Calculated properties

According to r²SCAN0, CLLC (Cs2LiLaCl6) [P4/mmm] has a theoretical lowest direct bandgap of 5.985 eV.

At the MACE-MPA-0 (machine-learned potential) level, PtRu3Si5V [P4mm] shows an E_f of -0.48 eV atom⁻¹.

At the Stillinger-Weber (force field) level, HgS3Zn2 [P3m1] (+0.5% biaxial strain in the (0001) plane) shows an energy difference ΔE with respect to the unstrained lattice of 0.450 meV per atom and a ⟨σ∥⟩ (tension positive) of 0.671 GPa.

According to PBEsol, AlCOTl [P63mc] (remark: doubtful: the cell is unstable against strain in DFT) has an elastic tensor component C11 of 91.19 GPa, an elastic tensor component C12 of 223.5 GPa, an elastic tensor component C13 of 75.64 GPa, an elastic tensor component C33 of 273.7 GPa and an elastic tensor component C44 of 4.31 GPa.

According to PBE, InGaScAlO6 [R3] (+3% uniaxial strain along [0001]) has an energy difference ΔE with respect to the unstrained lattice of 6.526 meV per atom and a uniaxial stress (tension positive) of 6.672 GPa.

According to r2SCAN, NbSiC2 [P3m1] has a mean atomic volume of 12.2 Å3/atom.

At the PBE level, a sheet of Zn2PCl (remark: doubtful) shows a VBM depth below vacuum of 4.15 eV.

According to WC, GaIn2 [P-62m] (remark: doubtful) has a DOS near EF (about ±0.2 eV) of 0.410 states/eV per atom.

At the vdW-DF level, niobium disilicide (NbSi2) [Cmcm] (on the lattice of ZrSi2) shows a DOS near EF (about ±0.2 eV) of 0.500 states/eV per atom.

Experiment gives F6KRb2V (Fm-3m) a volume of 17.36 Å³/atom (diffraction). According to PBEsol, elpasolite F6KRb2V has a mean atomic volume of 17.3 Å3/atom.

According to r2SCAN, AlAuSSe [Pmn21] has a DOS near EF (about ±0.2 eV) of 0.174 states/eV per atom.

At the PBE level, InB3Al2N6 [P3m1] shows a hole effective mass (harmonic mean over directions) of 0.949 m_e.

At the PBEsol level, C2GeSn3 [Cmc21] shows a mean atomic volume of 19.2 Å3/atom.

At the PBE level, C2TaV [P-6] (+2.4% biaxial strain in the (11-20) plane, other dimensions held) (remark: doubtful: the average over energy may be far from the value at the Fermi level itself, and can even change the other way) shows a DOS near EF (about ±0.4 eV) of 0.559 states/eV per atom.

According to PBEsol, CuTe2Y [P3m1] (-1.2% biaxial strain in the (10-10) plane) (remark: without LO-TO splitting) has a highest phonon wavenumber at q = 0 (without LO–TO splitting) of 187 cm^-1.

At the PBE level, HfO6Sr2Ti [Pmm2] (remark: doubtful) shows a hole effective mass (harmonic mean over directions) of 1.252 m_e.